| crystal | space group | case | measured | method | remark | result |
|---|---|---|---|---|---|---|
| Ta2Se | P4/nmm, tetragonal | (100)-oriented surface, film thickness 5.0 Å | - | PBEsol | - | average nearest-neighbor distance 2.578 Å; vertical distance between the film's topmost and bottommost nuclei 3.837 Å; smallest interatomic separation 2.527 Å |
| PdNiSi2 | P21 | (001) surface, 4.6 Å film | - | r2SCAN | - | electronic DOS in a window of about ±0.2 eV centered on the Fermi energy 0.363 states/eV per atom |
| TiMoSi4 | F222, orthorhombic | point defect Nb(Mo), site fraction 1/6 | - | PBEsol | - | substitution energy -0.29 eV |
| ordered NaAgSb2Se3.5S0.5 | Cm, monoclinic | - | - | HSE06 | doubtful: it includes the strain energy of another functional's geometry | Ag4Sb4Se7S–Na4Sb4Se7S mixing energy (R3m endmembers as reference) 0.768 meV per atom |
| SnPtS4 | P2/m | sheet, 1 layer | - | PBE0@PBE | - | electron affinity 4.33 eV |
| Al2Si2O7 | C2/c, monoclinic | (001)-oriented surface, film thickness 13.2 Å | - | PBE | doubtful: it includes the strain energy of another functional's geometry | surface energy γ 1.40 J m⁻² |
| NaSc3HgSb2As2 | Cmm2 | - | - | PBE | - | heat of formation -0.41 eV/atom |
| B2NP | P3m1 | Ge substituting for P, 1 in 9 | - | PBEsol | - | substitution energy 2.22 eV |
| Pd2SeO | Fmmm, orthorhombic | - | - | r2SCAN | doubtful: it includes the strain energy of another functional's geometry | PdO–PdSe mixing energy (P42/mmc endmembers as reference) 188.6 meV per atom |
| ordered Sn0.5Ge0.5O2 | Pnc2, orthorhombic | point defect Va(O) (q = 0) (next to 2 Ge and 1 Sn), 24-atom supercell, referenced to the pure elements | - | MACE-MPA-0 (machine-learned potential) | - | E_form 3.95 eV |
| MoReS4 | Pm, monoclinic | - | - | PBE+D3(BJ) | - | compression modulus 56 GPa |
| niobium phosphide | I41md, tetragonal | - | - | PET-MAD-S 1.6 (machine-learned potential) | - | heat of formation -1.11 eV/atom |
| La5YO9 | P3m1, trigonal | point defect Va(La) (q = 0) (site 5 of 5), cell size N_atoms = 45 | - | PBE | - | net spin magnetisation per cell 3 μB; largest on-site spin moment 0.145 μB |
| CaGaGeH | P3m1, trigonal | (11-20)-oriented surface, film thickness 4.2 Å | - | HSE06@PBE | - | calculated bandgap energy 1.00 eV |
| WSBr | F-43m, cubic | - | - | PW91 | - | calculated minimum direct band gap 0.947 eV |
| TiCoNi2Si2 | Pmc21, orthorhombic | (010)-oriented surface, film thickness 20.5 Å | - | LDA | - | WF 4.31 eV |
| Bi3V3N8 | Pm, monoclinic | - | - | SCAN | - | calculated width of the largest electronic gap close to E_F 0.864 eV; calculated electronic gap between occupied and empty levels 0.864 eV |
| tungsten sulfoselenide | C2/m, monoclinic | point defect Br(S) (site 1 of 2), site fraction 1/8 | WSeS (P3m1): optical gap = 1.89 eV (film, 1 layer, 4 K, reflectance contrast and photoluminescence) | PBE+D3(BJ) | - | calculated width of the largest electronic gap close to E_F 0.628 eV; calculated electronic gap between occupied and empty levels 0.000 eV |
| LiSc | P4/nmm, tetragonal | (100)-oriented surface, film thickness 6.4 Å | - | BLYP | - | calculated bandgap energy 0.00 eV |
| alpha-tin selenide | Pnma, orthorhombic | two-dimensional crystal, 1L | SnSe (alpha phase monolayer, staggered black-phosphorus type, Pnma): band gap = 2.12 eV (monolayer, film, 4.2 K, scanning tunneling spectroscopy) | HSE06@PBE | - | calculated bandgap energy 1.46 eV |
| AgAl | P-6m2, hexagonal | (11-20)-oriented surface, film thickness 7.3 Å | - | PBEsol | - | WF 4.23 eV |
| corundum-type vanadium sesquioxide | R-3c, rhombohedral | (0001)-oriented surface, film thickness 4.8 Å | - | PET-OMat-S (machine-learned potential) | - | surface energy γ 1.31 J m⁻² |
| MnZn4Se5 | Cm, monoclinic | point defect In(Zn) (site 1 of 4), site fraction 1/12 | - | LDA | doubtful: the moment doesn't fit the electron count, so bands are partly filled on this k-mesh | net spin magnetisation per cell 14.12 μB; largest on-site spin moment 4.674 μB |
| zinc selenide | - | (11-20)-cut slab, thickness ≈ 8 Å, Te substituted for the outermost Se | - | LDA | - | VBM depth below vacuum 5.82 eV |
| BiSb3Se2Te4 | Cm | sheet, 1 layer | - | PBE+D3(BJ) | - | calculated minimum direct band gap 0.993 eV |
| ScIn2N3 | Cmc21, orthorhombic | (100)-oriented surface, film thickness 5.3 Å | - | PBE | - | calculated minimum direct band gap 1.007 eV |
| AlN | F-43m | (110) surface, 13.8 Å film | - | LDA | - | surface energy γ 2.61 J m⁻² |
| hcp Ru | P63/mmc | (11-20) surface, 4.1 Å film | - | PBE | - | average nearest-neighbor distance 2.484 Å; vertical distance between the film's topmost and bottommost nuclei 2.475 Å; smallest interatomic separation 2.475 Å |
| tantalum pentoxide | Cmmm, orthorhombic | (010)-oriented surface, film thickness 19.4 Å | - | AM05 | doubtful: it includes the strain energy of another functional's geometry | surface energy γ 0.59 J m⁻² |
| BP | P63/mmc | sheet, 3 layers | - | PBEsol | - | VBM depth below vacuum 5.21 eV |
| GaAlO3 | R-3, rhombohedral | point defect Va(Ga) (q = 0), cell size N_atoms = 40 | - | PBE | - | net spin magnetisation per cell 3 μB; largest on-site spin moment 0.281 μB |
| Al3PAsSb | Cm, monoclinic | (010)-oriented surface, film thickness 8.2 Å | - | LDA | - | electron affinity 4.51 eV |